Calculated properties

Task: estimate the DD-r2SCANH with spin-orbit coupling result for AlCs3In2Te6 (I4/mcm).
Answer: offset of the lowest direct gap above the band gap computed with DD-r²SCANH 0.03 eV

Q: What does HSE06 give for Ba4Bi3KSr3Te3 (R3)?
A: The calculated band gap is 1.75 eV.

Q: What does r2SCAN+D4 give for AlCuH2O3 (P21)?
A: The crystallographic density Dx is 4.11 g/cm^3 and the ΔE vs. competing phases is 122 meV atom⁻¹.

Q: What does r2SCAN+rVV10 give for a (31-2)-oriented In2ScSe6Tl3 surface (C2/m)?
A: The surface energy σ is 0.39 J/m2.

Task: estimate the r2SCAN result for CHfLu2O2 (P63/mmc).
Answer: crystallographic density Dx 12.17 g/cm^3, energy of cohesion 6.84 eV per atom and D(EF) 0.09 per eV per atom

Q: What does r2SCAN give for CNTh (C2/m)?
A: The V/N is 17.1 Å3/atom.

Task: estimate the r2SCAN+rVV10 result for GaAl4Se8 (F-43m).
Answer: E_f -0.83 eV per atom

Task: estimate the r2SCAN+rVV10 result for CaAgCl3 (R3c).
Answer: V/N 25.2 Å3/atom

Q: What does r2SCAN give for a (10-14)-oriented alpha-AlNaO2 surface?
A: The VBM depth below vacuum is 5.40 eV.

Q: What does PBEsol give for Zr7Pb3C4H4 (R-3m)?
A: The crystallographic density Dx is 8.26 g/cm^3, the ΔE vs. competing phases is 33 meV atom⁻¹ and the D(EF) is 0.21 per eV per atom.

Q: What does HSE06 give for BaN2Zr (P4/nmm)?
A: The calculated band gap is 2.07 eV.
Measurements on it find a band gap of 1.97 eV (polycrystal, optical absorption edge).

Q: What does r2SCAN give for CaO6RhTe (P312)?
A: The E_f is -1.61 eV per atom.

Q: What does PBEsol give for Ta2Au6Al (C2/m) (compare: mixture)?
A: The GGA-PBEsol bandgap Eg is 0.00 eV.

Q: What does r2SCAN+U give for CaO2V (R-3m)?
A: The net magnetic moment μ is 0.00 μ_B/atom.

Q: What does r2SCAN give for Hf8In2Al2N5 (R-3m)?
A: The calculated band gap is 0.00 eV.

Task: estimate the r2SCAN+rVV10 result for Ca3LiMnMo3O16 (P-4).
Answer: E_f -2.44 eV per atom

Task: estimate the r2SCAN result for Ge3Hf2Sc (Pnma).
Answer: shear modulus μ 56 GPa and E 146 GPa

Q: What does PBEsol give for Hf3C2As2 (R-3m)?
A: The crystallographic density Dx is 11.30 g/cm^3, the ΔE vs. competing phases is 137 meV atom⁻¹ and the D(EF) is 0.22 per eV per atom.

Q: What does r2SCAN give for AuCuGa2S4 (I-4)?
A: The V/N is 19.8 Å3/atom.

Task: estimate the r2SCAN+rVV10 result for a (103)-oriented Cd3GeTe4 surface (I-42m).
Answer: surface energy σ 0.34 J/m2

Q: What does r2SCAN+U give for CuLiO2 (P-4m2)?
A: The net magnetic moment μ is 0.00 μ_B/atom.

Task: estimate the r2SCAN result for NiP2W (Pmn21).
Answer: shear modulus μ 103 GPa and E 255 GPa

Q: What does r2SCAN give for a (310)-oriented β-Hf surface (remark: perhaps lowered by a distortion)?
A: The surface energy σ is 1.73 J/m2.

Q: What does r2SCAN give for La2N4ThY (Imma)?
A: The E_f is -1.71 eV per atom.

Q: What does r2SCANh give for Ca4N4Ti (P-1)?
A: The calculated minimum direct band gap is 2.67 eV, the crystallographic density Dx is 3.12 g/cm^3 and the ΔE vs. competing phases is -52 meV atom⁻¹.

Q: What does HSE06 give for Ac2CaTe6Zr (P21/c)?
A: The calculated band gap is 1.29 eV.

Q: What does HSE06 give for perovskite YGaO3 (Pnma)?
A: The calculated band gap is 5.83 eV.

Task: estimate the r2SCAN result for zinc blende CdTe.
Answer: V/N 35.2 Å3/atom
Experiment gives it a volume of 34.01 Å³/atom (diffraction).

Q: What does r2SCAN give for a (02-21)-oriented CrGe12Na3Te16 surface (R3m) (slab: large)?
A: The r²SCAN adsorption energy of H is -0.20 eV, the ΔE_CO* (r2SCAN) is -1.06 eV and the E_ads(H) − E_ads(CO) (r²SCAN) is 0.86 eV.

Task: estimate the r2SCAN result for a (10-1)-oriented Cu2S4ScY surface (P21/m).
Answer: surface energy σ 0.54 J/m2

Q: What does r2SCAN+rVV10 give for C3Sc4 (Cmmm)?
A: The shear modulus μ is 75 GPa and the E is 185 GPa.

Q: What does r2SCAN give for AgInLiO4Sc (P21/m)?
A: The shear modulus μ is 36 GPa and the E is 97 GPa.